First-principles data

BaCuO2 (Cmcm) / r2SCAN+U / volumetric mass density: 5.86 g/cc / energy relative to competing phases: -25 meV per atom
chalcopyrite ZnGeN2 / r2SCAN+rVV10 / bulk modulus: 192 GPa
Ti5Ta3N9 (P1) / r²SCAN / ⟨ε2^inter⟩ (λ = 800–2500 nm): 32.4 / average C_abs/V of a small sphere in water (λ = 700–1350 nm): 3.4 μm² per μm³ / average C_abs/V of a small sphere in water (λ = 400–700 nm): 36.9 μm² per μm³
NaLiYScSeS3 (R-3m) / r²SCAN / volumetric mass density: 3.36 g/cc / energy relative to competing phases: 24 meV per atom / atomization energy per atom: 4.80 eV/atom
chalcopyrite ZnSnAs2 (103) surface / r²SCAN / surface energy γ: 0.8 J/m²
CuSbTe2 (P3m1) / r²SCAN / formation energy from the elements: -0.1 eV/atom
BaSrMgIrO6 (F-43m) / HSE / theoretical Eg^dir: 1.71 eV
WO3 (P31m) / r²SCAN / modulus of rigidity: 57 GPa / modulus of elasticity in tension: 149 GPa
MnSiO3 (P21/c) / HSE06, on the structure from r2SCAN+U, of the electrons alone, at long wavelengths / Δn: 0.032 / RI: 1.738; vs lab value: MnSiO3 (rhodonite, P-1): size of the birefringence 0.014 (at 589 nm), refractive index 1.72 (single crystal, at 589 nm, mean of the principal indices)
HgTe6 (C2) / r2SCAN+rVV10 / volumetric mass density: 6.86 g/cc / energy relative to competing phases: 3 meV per atom / atomization energy per atom: 2.27 eV/atom
Cs3SrBiZrTe3 (P21) / HSE / theoretical energy band gap: 2.0 eV
MnCrNbO6 (P42nm) / HSE / theoretical Eg^dir: 2.48 eV
SrBe3O4 (P-62c) / r²SCAN / volume: 10 Å^3/atom; vs lab value: volume 10.21 Å³/atom (diffraction)
Ag3Zn3In (105) surface (I4mm) / r²SCAN (remark: perhaps lowered by a distortion) / surface energy γ: 0.8 J/m²
VMn7Co4Zn2Ga2 (101) surface (P-42m) / r²SCAN / surface energy γ: 1.9 J/m²
RuWN2 (P63/mmc) / r2SCAN+rVV10 (remark: the magnetic order is undecided) / site magnetic moment (max.): 0.77 μ_B / μ0M: 0.29 T / magnitude of the spin polarization at the Fermi level: 31 % / ferromagnetic stabilization energy relative to the lowest competing magnetic order: 1 meV per magnetic atom
CdZn3Se4 (P63mc) / r2SCAN+rVV10 / modulus of rigidity: 24 GPa / modulus of elasticity in tension: 64 GPa
2H-MoS2 (P63/mmc) / HSE / theoretical Eg^dir: 2.12 eV
RbKHfTaON3 (Pbca) / r²SCAN / largest eigenvalue of κ_lat (r2SCAN, phonon BTE, T = 300 K): 0.90 W/m-K
Ho3Fe6Cu2Sn4 (P63mc), (10-10) surface / GGA-PBEsol / surface energy γ: 1.4 J/m²
Fe3Al7N10 (R3m) / r²SCAN (remark: the magnetic order is undecided) / site magnetic moment (max.): 3.23 μ_B / μ0M: 0.00 T
Ba6LaY(BO3)6 (R-3) / HSE / theoretical Eg^dir: 6.37 eV / theoretical band gap including spin-orbit coupling: 6.35 eV
Ca2SbI (R3m) / rev-vdW-DF2 / magnetization M: 0.0 μ_B/atom
LiBaAlSb2 (P3m1) / r²SCAN / theoretical Eg^dir: 0.10 eV